AlSb [P4₂/mnm, #136] by HSE06 → volume per atom 31 Å^3/atom [measured: AlSb (F-43m): volume = 28.86 Å³/atom (diffraction)]
Ni₉Ti₂Zr₄ [Cm, #8] by r2SCAN → volume per atom 14 Å^3/atom
Ti4Ir2Co4NiPtAl4 [I-42m] by r2SCAN → volume per atom 13 Å^3/atom
Nb₄InC₂Bi [P6̄m2, #187] by r2SCAN → volume per atom 16 Å^3/atom